DFT results

Q: What does DFT (PBEsol) give for NaNiTl2F6 [I4/mmm]?
A: The net magnetic moment μ is 0.10 Bohr magnetons per atom.

Q: What does MVS give for USSe [Pnma] (+1.5% uniaxial strain along [100], other dimensions held) (remark: doubtful: the cells may be in different spin or electronic states, so their differences needn't come from the stated change)?
A: The net magnetic moment μ is 0.67 Bohr magnetons per atom.
Experimentally, unstrained USSe (Pnma) has a saturation moment per atom of 0.3633 μB (2 K, SQUID magnetometry).

Q: What does r2SCAN meta-GGA give for Li2GaMnSe4 [P2/m] (spins alternating (010) planes)?
A: The net magnetic moment μ is 0.00 Bohr magnetons per atom.

Task: estimate the BLYP result for Nb2IrCo [R-3m].
Answer: net magnetic moment μ 0.00 Bohr magnetons per atom

Q: What does HSE06 hybrid DFT give for cubic perovskite potassium nickel trifluoride (+1.5% biaxial strain in the (001) plane)?
A: The net magnetic moment μ is 0.00 Bohr magnetons per atom.

Task: estimate the AM05 result for NbMn2Ga [Fm-3m] (on the lattice of MoMn2Ga).
Answer: net magnetic moment μ 0.49 Bohr magnetons per atom

Task: estimate the DFT (PBEsol) result for NbMo3Se5Te3 [P3m1].
Answer: net magnetic moment μ 0.00 Bohr magnetons per atom

Q: What does DFT (PBEsol) give for hcp Fe [P63/mmc] (spins up-up-down)?
A: The net magnetic moment μ is 0.00 Bohr magnetons per atom.
Measurements on Fe (bcc, Im-3m) find a saturation moment per atom of 2.2 μB.

Q: What does DFT (PBEsol) give for CoFe5 [Amm2] (+2.4% uniaxial strain along [100], other dimensions held) (remark: doubtful)?
A: The net magnetic moment μ is 0.10 Bohr magnetons per atom.

Q: What does PBEsol+SOC give for Fe7Co2Al3 [C2/m]?
A: The net magnetic moment μ is 1.32 Bohr magnetons per atom.

Task: estimate the PBEsol0 result for Sr2MnWO6 [P21/c] (remark: not the ground state).
Answer: net magnetic moment μ 0.50 Bohr magnetons per atom

Task: estimate the HSE06 hybrid DFT result for VSTe [I212121].
Answer: net magnetic moment μ 0.33 Bohr magnetons per atom